Simulation summary

Compound, Space group, Case, measured, Theory, Result
Mg2Pd, P-3m1, -, -, DFT-PBEsol, min. optical phonon freq. at Γ (imag. as negative) 59.04 cm⁻¹
Si2STeSe2, Cm, -, -, DFT (LDA), min. optical phonon freq. at Γ (imag. as negative) 49.43 cm⁻¹
Nb3Au2, I4/mmm, biaxially strained by -1.2% in the (001) plane, -, DFT-r2SCAN, min. optical phonon freq. at Γ (imag. as negative) 92.30 cm⁻¹
Cd4Zn3S5Te2, R3m, biaxially strained by +1% in the (0001) plane, -, Stillinger-Weber (force field), min. optical phonon freq. at Γ (imag. as negative) 29.89 cm⁻¹
BeZn2Se3, Imm2, -, "BeZn2Se3 (alloy, F-43m): refractive index 2.4187 (ellipsometry in the visible)", DFT-PBEsol, min. optical phonon freq. at Γ (imag. as negative) 68.52 cm⁻¹; mean clamped-ion dielectric constant 6.900; mean long-wavelength refractive index 2.627
BaSrCu2S2F2, P4mm, -, -, DFT-PBEsol, min. optical phonon freq. at Γ (imag. as negative) 66.35 cm⁻¹; mean clamped-ion dielectric constant 5.700; mean long-wavelength refractive index 2.388; birefringence (ne − no) -0.418
CuInS2, P3m1, -, "CuInS2 (chalcopyrite, I-42d): thermal conductivity 0.037 W/(cm K)", DFT-PBEsol, "min. optical phonon freq. at Γ (imag. as negative) 42.03 cm⁻¹; κl,avg (300 K) 6.580 W/mK; κL (⊥ c, 300 K) 7.765 W/mK; average lattice thermal conductivity of the isotopically pure crystal at room temperature 6.623 W/mK"
Cs2TlCl3, Immm, +0.75% biaxial strain in the (001) plane, -, PET-OMAD-S+D3(BJ) (machine-learned potential), min. optical phonon freq. at Γ (imag. as negative) -50.16 cm⁻¹
Ni3Sn, P6_3/mmc, biaxially strained by +1.6% in the (0001) plane, -, DFT (LDA), min. optical phonon freq. at Γ (imag. as negative) 95.26 cm⁻¹
Cr2Mn, Cmcm, biaxially strained by -0.8% in the (010) plane, -, CHGNet 0.3.0 (machine-learned potential), min. optical phonon freq. at Γ (imag. as negative) 35.02 cm⁻¹
CsGaSe2, C2/c, -, -, DFT-PBEsol, min. optical phonon freq. at Γ (imag. as negative) 25.02 cm⁻¹; mean clamped-ion dielectric constant 4.583; mean long-wavelength refractive index 2.141
PdAuAgIn, I-4m2, -, -, SevenNet-0 (machine-learned potential), min. optical phonon freq. at Γ (imag. as negative) 68.64 cm⁻¹
Sm2ZnAl, P4/mmm, -, -, PET-OMat-S (machine-learned potential), min. optical phonon freq. at Γ (imag. as negative) 80.12 cm⁻¹
Hf2GeN, P6_3/mmc, biaxially strained by -2.4% in the (0001) plane, -, DFT-PBEsol, min. optical phonon freq. at Γ (imag. as negative) 60.89 cm⁻¹
15R-zinc sulphide, -, "[11-20] axis strained by +3.6%, remaining dimensions unchanged", "unstrained ZnS (cubic, F-43m): electronic permittivity 5.13; unstrained ZnS (zincblende, F-43m): refractive index 2.4 (300 K)", DFT-r2SCAN, min. optical phonon freq. at Γ (imag. as negative) 49.43 cm⁻¹; mean clamped-ion dielectric constant 5.395; mean long-wavelength refractive index 2.323
Li2MgGeS2Se2, C2, -, -, PET-OMAD-S (machine-learned potential), min. optical phonon freq. at Γ (imag. as negative) 74.69 cm⁻¹